First-principles data

Within SevenNet-l3i5 (machine-learned potential), MgZnC [F4̄3m, no. 216] ((1+1) SL) is found to have a volume of 12 A^3/atom.

SrAgAu₄ [P6̄m2, no. 187] was studied in GGA-PBEsol, where its volume equals 21 A^3/atom.

MoW [P4/nmm] (4 + 4 superlattice) was studied in OFR2, where its volume equals 16 A^3/atom.

Within r²SCAN, CsBaSb [P63/mmc] is found to have a volume of 43 A^3/atom.

Within r²SCAN, Cu₅In [P6̄2m, no. 189] is found to have a volume of 13 A^3/atom.

Within vdW-DF2, FrCsPtH2 [P4/nmm] (4 + 4 superlattice) is found to have a volume of 30 A^3/atom.

Within GGA-PBEsol, VSnO₄ [Cmmm, no. 65] ((1+1) SL) is found to have a volume of 11 A^3/atom.

PdNiSi [P4/nmm, no. 129] was studied in r²SCAN, where its volume equals 13 A^3/atom.

Within SevenNet-0 (machine-learned potential), Mg2TiVIr2Zn2 [P-4m2] (1 + 1 superlattice) is found to have a volume of 15 A^3/atom.

La₂Ni₄InPb [P2/m, no. 10] ((2+2) SL) was studied in PET-OMat-S (machine-learned potential), where its volume equals 20 A^3/atom.

NdMnGe [P4/nmm, no. 129] was studied in PET-OMat-S (machine-learned potential) (remark: not the ground state), where its volume equals 21 A^3/atom.

PdAu [Fd3̄m, no. 227] ((2+2) SL) was studied in LDA, where its volume equals 15 A^3/atom.

Within r²SCAN, Mo4IrRhCo2 [P4/nmm] (2 + 2 superlattice) is found to have a volume of 14 A^3/atom.

cubic KNbO₃ was studied in SevenNet-0 (machine-learned potential), where its volume equals 13 A^3/atom. Experiment gives KNbO3 (P4mm) a volume of 12.98 Å³/atom (diffraction).

KNaCu₂TeSe [P3m1, no. 156] ((1+1) SL) was studied in PET-OMAD-S (machine-learned potential), where its volume equals 24 A^3/atom.

Within r²SCAN, Rb₂K₂ZnCdPbSn [Cm, no. 8] ((2+2) SL) is found to have a volume of 39 A^3/atom.

Within GGA-PBEsol, Co₂NiCuAl₂In₂ [Pmm2, no. 25] ((1+1) SL) is found to have a volume of 13 A^3/atom.

WCo₄Pt [F4̄3m, no. 216] was studied in r²SCAN, where its volume equals 12 A^3/atom.

Within CHGNet 0.3.0 (machine-learned potential), rocksalt HgS [Fm3̄m, no. 225] is found to have a volume of 22 A^3/atom. In experiments on HgS (F-43m), the volume is 25.05 Å³/atom (diffraction).

ZrTl3Cd3 [R-3m] (1 + 1 superlattice) was studied in PET-MAD-S 1.6 (machine-learned potential), where its volume equals 25 A^3/atom.

Within MACE-MPA-0 (machine-learned potential), BaLiCuO2 [Imma] (1 + 1 superlattice) is found to have a volume of 16 A^3/atom.

Within r²SCAN, CsRbMg₂Sb₂ [P4mm, no. 99] is found to have a volume of 36 A^3/atom.

Within HSE, CuAgSc₂S₄ [I4̄, no. 82] ((1+1) SL) is found to have a volume of 23 A^3/atom.

Cr₃Fe₃N₂ [P312, no. 149] ((2+2) SL) was studied in MACE-MPA-0 (machine-learned potential), where its volume equals 10 A^3/atom.

Within GGA-PBEsol, Ag₂ScAlO₄ [P2/m, no. 10] ((1+1) SL) is found to have a volume of 12 A^3/atom.

ScInN₂ [P4̄2₁m, no. 113] ((2+2) SL) was studied in GGA-PBEsol, where its volume equals 15 A^3/atom.

MoWIrCo [P4/mmm] (1 + 1 superlattice) was studied in PET-OMat-S (machine-learned potential), where its volume equals 14 A^3/atom.

Au [Im-3m] was studied in r2SCAN-L, where its volume equals 18 A^3/atom. Experimentally, Au (Fm-3m) has a volume of 16.88 Å³/atom (293 K, diffraction).

CuIrAl4 [Pmmn] (2 + 2 superlattice) was studied in PET-OMAD-S (machine-learned potential), where its volume equals 16 A^3/atom.

Cr2Mn3Al [P4/mmm] was studied in GGA-PBEsol, where its volume equals 11 A^3/atom.

Within GGA-PBEsol, Cu4Ge2Se3S3 [Pmm2] (2 + 2 superlattice) is found to have a volume of 20 A^3/atom.

ZrPtSi₂ [Cmcm, no. 63] was studied in r²SCAN, where its volume equals 16 A^3/atom.